First-principles data

| crystal | symmetry | system | experimental value | functional | result |
|---|---|---|---|---|---|
| In2SbGaAlAs5 | Cm | +3% uniaxial strain along [001] | - | AM05 | computed Eg^dir 0.689 eV |
| PbZnSeTe | R3m | - | - | PBEsol+D3(BJ) | computed Eg^dir 1.157 eV |
| Mg₂AgGaTe₄ | I4̄2m | - | - | GGA-PBEsol | computed Eg^dir 1.179 eV |
| CdHgSeTe | Pm | - | - | HSE06 hybrid DFT | computed Eg^dir 0.504 eV; hole effective mass (harmonic mean over directions) 0.120 m₀ |
| SiGe | P6̄m2 | shear strain of +3.6% between the [0001] and [112̄0] directions | - | GLLB-SC | computed Eg^dir 0.940 eV |
| CsRb3K2As2 | P3m1 | at 3 GPa | - | r2SCAN+D3(BJ) | computed Eg^dir 0.758 eV |
| K2CdGeO4 | I-4 | - | - | r2SCAN+D3(BJ) | computed Eg^dir 3.070 eV |
| PbHgSSe | P3m1 | - | - | HSE06 hybrid DFT | computed Eg^dir 1.592 eV |
| YScO₃ | Imma | - | - | HSE06 hybrid DFT | computed Eg^dir 5.218 eV |
| CaSF | C2/m | constrained to the BaSF lattice | - | r2SCAN meta-GGA | computed Eg^dir 2.035 eV |
| InSbGeSe₄ | R3m | - | - | B3LYP | computed Eg^dir 1.399 eV |
| Ga₃AlB₃N₇ | R3m | - | - | HSE06 hybrid DFT | computed Eg^dir 4.663 eV |
| CsPbIrH6 | P3m1 | - | - | optB88-vdW | computed Eg^dir 2.218 eV |
| ScSbO₄ | Cmmm | -1% isotropic strain within the (010) plane | - | HSE06 hybrid DFT | computed Eg^dir 3.614 eV |
| SiGeCl₄ | Pmn2₁ | +1% isotropic strain within the (100) plane | - | HSE06+D3 | computed Eg^dir 2.966 eV; strain energy 0.011 meV atom⁻¹; average in-plane stress (tensile positive) 0.118 GPa |
| MgCdHg₄Te₆ | P3m1 | - | - | HSE06 hybrid DFT | computed Eg^dir 0.413 eV |
| BeCd₂Te₃ | P3m1 | (0001) biaxial strain, ε∥ = +2.4%, ε⊥ = 0 | - | GW (G0W0@r2SCAN) | computed Eg^dir 2.002 eV |
| double perovskite Sr₂AlTaO₆ | Fm3̄m | P = 8 GPa | - | DFT-LDA | computed Eg^dir 3.700 eV |
| MgCd2Zn4O7 | R3m | - | - | rev-vdW-DF2 | computed Eg^dir 0.226 eV |
| MgLa₂O₄ | Imma | constrained to the MgY₂O₄ lattice | - | DD-RSH-CAM | computed Eg^dir 4.883 eV |
| MgCd₃S₃Se | P3m1 | -1.2% isotropic strain within the (0001) plane | - | HSE06 hybrid DFT | computed Eg^dir 1.989 eV |
| Si₃Ge₇ | R3m | (0001) biaxial strain, ε∥ = +2%, ε⊥ = 0 | - | HSE06 hybrid DFT | computed Eg^dir 0.769 eV; strain energy 10.96 meV atom⁻¹; average in-plane stress (tensile positive) 3.805 GPa |
| ZnGa₂SiAs₄ | I4̄2m | +1% isotropic strain within the (100) plane | - | OFR2 | computed Eg^dir 0.947 eV |
| NaBi₂TaO₆ | R3 | - | - | r2SCAN+D3(BJ)-ATM | computed Eg^dir 3.673 eV |
| AgHfVO5 | C2/c | - | - | HSE06 hybrid DFT | computed Eg^dir 3.691 eV |
| BeZn3SeTe3 | Pmm2 | - | - | B1WC | computed Eg^dir 2.248 eV |
| In₃AlP₂As₂ | Amm2 | - | - | AM05 | computed Eg^dir 0.590 eV |
| N | C222₁ | - | N2 (Pa-3): optical gap = 8.5 eV (film, 6 K, VUV absorption) | DD-RSH-CAM | computed Eg^dir 15.63 eV |
| Te₂Se | R3m | - | - | HSE06+D3(BJ) | computed Eg^dir 0.956 eV |
| Sr₂PbO₄ | I4/mmm | - | Sr2PbO4 (orthorhombic Pbam): band gap = 1.75 eV (powder, 300 K, UV-Vis diffuse reflectance) | RS-DDH+SOC | computed Eg^dir 3.799 eV |
| ZrO2 | P42/nmc | at 10 GPa | ZrO2 (tetragonal, P42/nmc): smallest direct gap = 5.87 eV (film, nanostructure, 5 nm layers in Al2O3 nanolaminate, Al2O3 absorption subtracted, optical transmission and reflection) | HSE06 hybrid DFT | computed Eg^dir 5.876 eV |
| Zn7S2Se3Te2 | R3m | - | - | HSEsol+SOC | computed Eg^dir 0.906 eV |